First-principles data

WSSe (P-3m1), -2.4% isotropic strain within the (0001) plane | GFN1-xTB (tight binding) (remark: doubtful: it relaxed to a cell whose proportions differ from the given one's by over 8%) | calculated smallest direct gap 2.285 eV; vs experiment: WSSe (alloy, P63/mmc): optical gap = 1.77 eV (1 layer, micro-photoluminescence peak)
Be4Te3O (P-43m) | r²SCAN | calculated band gap 0.19 eV
IrRh2 (I4/mmm) | PBEsol | density of states within about 0.2 eV of the Fermi level 1.112 states/eV per atom | mean Fermi velocity 5.568 10⁵ m/s | Drude plasma energy (mean over directions) 9.315 eV | Drude plasma energy (in the basal plane) 9.594 eV | Drude plasma energy (along c) 8.732 eV | resistivity times mean free path, ρλ (mean over directions) 3.913 10⁻¹⁶ Ω m²
LaLuY2O6 (Pm), uniaxially strained by +0.5% along [100] | r²SCAN | static permittivity 20.4
VTiB2 (Amm2), at 10 GPa | HSE06 | density of states within about 0.2 eV of the Fermi level 0.332 states/eV per atom | mean Fermi velocity 5.049 10⁵ m/s
YAuNi (Imma), with the lattice vectors of YPtNi | PBEsol | density of states within about 0.2 eV of the Fermi level 0.601 states/eV per atom | Drude plasma energy (mean over directions) 3.720 eV | resistivity times mean free path, ρλ (mean over directions) 14.61 10⁻¹⁶ Ω m²
Cs3KAu2Bi2 (Pm) | Hartree-Fock | energy of mixing from Cs2AuBi and K2AuBi in the Cmcm structure 10.93 meV/atom
Mn5Ge (P-3m1) | r²SCAN | density of states within about 0.2 eV of the Fermi level 0.650 states/eV per atom | spin polarisation near the Fermi level -35.69 % | largest spin moment on one atom 3.773 μB